Substitutional zinc on the gallium site (site 2 of 2) in trigonal InGa2As3 [P3m1, no. 156] (1 in 8) was studied in mBJ, where its theoretical widest gap near the Fermi level equals 0.668 eV and its theoretical gap between filled and empty levels equals 0.000 eV.
Within WC, a neutral H interstitial in Ge3Si3N8 [P-6] (28-atom cell) is found to have a theoretical widest gap near the Fermi level of 2.809 eV and a theoretical gap between filled and empty levels of 0.000 eV.
Within PBE, orthorhombic Al3PAs2 [Imm2, no. 44] is found to have a theoretical widest gap near the Fermi level of 1.477 eV and a theoretical gap between filled and empty levels of 1.477 eV.
A neutral oxygen self-interstitial in orthorhombic ordered PbTi0.5Hf0.5O3 [Pmm2, no. 25] (30-atom cell) was studied in SCAN, where its theoretical widest gap near the Fermi level equals 1.657 eV and its theoretical gap between filled and empty levels equals 1.657 eV.
The neutral oxygen vacancy (site 2 of 2) in tetragonal ordered Hf0.5Zr0.5GeO4 [I-4, no. 82] (24-atom cell) was studied in HSE06@PBE, where its theoretical widest gap near the Fermi level equals 4.065 eV and its theoretical gap between filled and empty levels equals 4.065 eV.
Neutral tungsten on the tellurium site in trigonal ordered WSe1.5Te0.5 [P3m1, no. 156] (24-atom cell) was studied in HSE03, where its theoretical widest gap near the Fermi level equals 0.393 eV and its theoretical gap between filled and empty levels equals 0.124 eV.
Substitutional tungsten on the niobium site in tetragonal potassium niobate [P4mm, no. 99] (under +2.25% of biaxial strain in the (001) plane, 16.7% W) was studied in mBJ, where its theoretical widest gap near the Fermi level equals 2.358 eV and its theoretical gap between filled and empty levels equals 0.000 eV.
Within PBEsol, Ge substituting for Ga in InGaZnO4 [R3m] (1 in 4) is found to have a theoretical widest gap near the Fermi level of 0.958 eV and a theoretical gap between filled and empty levels of 0.000 eV. When undoped InGaZnO4 (R-3m) is measured, the band gap is 3.5 eV (single crystal).
Within WC, substitutional nitrogen on the oxygen site (site 2 of 3) in monoclinic HfSi3O8 [C2/m, no. 12] (12.5% N) is found to have a theoretical widest gap near the Fermi level of 2.444 eV and a theoretical gap between filled and empty levels of 0.517 eV.
Within HSEsol, cubic potassium hexafluorosilicate is found to have a theoretical widest gap near the Fermi level of 9.735 eV and a theoretical gap between filled and empty levels of 9.735 eV. In experiments on K2SiF6 (Fm-3m), the optical gap is 9.6 eV (powder, 7.3 K, exciton peak in synchrotron VUV luminescence excitation spectrum).
Within HSE03, substitutional tantalum on the molybdenum site in alpha-sodium molybdate (1 in 4) is found to have a theoretical widest gap near the Fermi level of 4.679 eV, a theoretical gap between filled and empty levels of 0.308 eV, a net spin moment of the cell of 1 μB and a largest spin moment on one atom of 0.233 μB. Measurements on undoped Na2MoO4 (Fd-3m) find an optical gap of 4.57 eV (absorption edge from [F(R)hv]^2 plot, UV-Vis diffuse reflectance).
The neutral magnesium vacancy in rhombohedral magnesium germanium nitride [R-3m, no. 166] (28-atom cell) was studied in PBE, where its theoretical widest gap near the Fermi level equals 2.358 eV and its theoretical gap between filled and empty levels equals 0.000 eV. As measured, MgGeN2 (Pna21) has a band gap of 4.28 eV (film, optical transmittance).
Within r²SCAN, pyrite-type CdS2 [Pa-3, no. 205] is found to have a theoretical widest gap near the Fermi level of 1.599 eV and a theoretical gap between filled and empty levels of 1.599 eV.
Within r²SCAN, a neutral Si vacancy (site 2 of 2) in HfZrSi2O8 [I-4m2] (48-atom cell) is found to have a theoretical widest gap near the Fermi level of 4.013 eV and a theoretical gap between filled and empty levels of 0.077 eV.
Within r²SCAN, substitutional gallium on the germanium site in a sheet of germanium telluride (5.56% Ga) is found to have a theoretical widest gap near the Fermi level of 0.388 eV and a theoretical gap between filled and empty levels of 0.000 eV.
The neutral nitrogen vacancy (next to 4 Si) in cubic ordered Ge0.5Si2.5N4 [F-43m, no. 216] (28-atom cell) was studied in HSE06 (remark: doubtful), where its theoretical widest gap near the Fermi level equals 1.710 eV, its net spin moment of the cell equals 0.025 μB and its largest spin moment on one atom equals 0.001 μB.
A neutral oxygen self-interstitial in tetragonal zirconium oxysulfide (24-atom cell) was studied in PBE0@PBE, where its theoretical widest gap near the Fermi level equals 2.802 eV and its theoretical gap between filled and empty levels equals 2.802 eV.
Within LDA, substitutional strontium on the magnesium site in rhombohedral CaMg3O8 [R-3, no. 148] (1 in 12) is found to have a theoretical widest gap near the Fermi level of 3.298 eV and a theoretical gap between filled and empty levels of 3.298 eV.
orthorhombic Ta3VO10 [Amm2, no. 38] was studied in PBE, where its theoretical widest gap near the Fermi level equals 1.936 eV and its theoretical gap between filled and empty levels equals 1.936 eV.
Within PBE+D3(BJ), substitutional bismuth on the selenium site in trigonal ordered W0.5Mo0.5S1.5Se0.5 [P3m1, no. 156] (1 in 4) (remark: doubtful: the moment doesn't fit the electron count, so bands are partly filled on this k-mesh) is found to have a theoretical widest gap near the Fermi level of 0.564 eV and a theoretical gap between filled and empty levels of 0.000 eV.
Within HSE06@PBE, substitutional selenium on the bromine site in tetragonal cesium tetrabromopalladate(II) [P4/mmm, no. 123] (1 in 16) (remark: doubtful) is found to have a theoretical widest gap near the Fermi level of 1.385 eV.
Within PBEsol, substitutional bismuth on the silicon site (site 2 of 2) in tetragonal silica [I-4m2, no. 119] (20% Bi) is found to have a theoretical widest gap near the Fermi level of 3.805 eV and a theoretical gap between filled and empty levels of 0.258 eV. Experiment gives undoped SiO2 (phase not stated) a band gap of 9.0 eV (indirect).
The neutral sulfur vacancy in trigonal ordered WS0.5Se1.5 [P3m1, no. 156] (24-atom cell) was studied in HSE06@PBE, where its theoretical widest gap near the Fermi level equals 0.922 eV and its theoretical gap between filled and empty levels equals 0.922 eV.
Al7P3As2Sb2 [R3m] was studied in PBEsol0, where its theoretical widest gap near the Fermi level equals 1.586 eV and its theoretical gap between filled and empty levels equals 1.586 eV.
Within PBE, trigonal ordered W0.5Mo0.5Se0.5Te1.5 [P3m1, no. 156] is found to have a theoretical widest gap near the Fermi level of 0.641 eV and a theoretical gap between filled and empty levels of 0.641 eV.
Substitutional bismuth on the silicon site in orthorhombic disilicon dinitride oxide [Cmc2_1, no. 36] (25% Bi) was studied in B3LYP, where its theoretical widest gap near the Fermi level equals 3.056 eV, its theoretical gap between filled and empty levels equals 1.452 eV, its net spin moment of the cell equals 1 μB and its largest spin moment on one atom equals 0.244 μB.
Within PBE, orthorhombic ordered Al0.75In0.25P0.25As0.75 [Amm2, no. 38] is found to have a theoretical widest gap near the Fermi level of 1.408 eV and a theoretical gap between filled and empty levels of 1.408 eV.
Within PBE, substitutional tellurium on the iodine site (5-fold site) in orthorhombic CsCu2I3 [Cmcm, no. 63] (1 in 12) is found to have a theoretical widest gap near the Fermi level of 1.875 eV and a theoretical gap between filled and empty levels of 0.092 eV.
monoclinic ordered Ga0.5Al0.5P0.5Sb0.5 [Cm, no. 8] (under -1.5% of biaxial strain in the (10-10) plane (on the ordered crystal's own axes)) was studied in HSE06@PBE, where its theoretical widest gap near the Fermi level equals 0.813 eV and its theoretical gap between filled and empty levels equals 0.813 eV.
Within HSEsol, substitutional gallium on the tin site (site 1 of 5) in trigonal tin carbide [P3m1, no. 156] (1 in 15) is found to have a theoretical widest gap near the Fermi level of 1.667 eV and a theoretical gap between filled and empty levels of 0.000 eV.
Within PBE, cubic perovskite rubidium zinc fluoride [Pm-3m, no. 221] is found to have a theoretical widest gap near the Fermi level of 3.858 eV and a theoretical gap between filled and empty levels of 3.858 eV.
Substitutional antimony on the magnesium site (site 1 of 2) in orthorhombic ordered Mg0.75Zn0.25O [Cmmm, no. 65] (under -1% of biaxial strain in the (001) plane ({110} on the underlying cubic axes), 16.7% Sb) was studied in B3LYP, where its theoretical widest gap near the Fermi level equals 0.349 eV, its theoretical gap between filled and empty levels equals 0.000 eV, its net spin moment of the cell equals 0.920 μB and its largest spin moment on one atom equals 0.224 μB.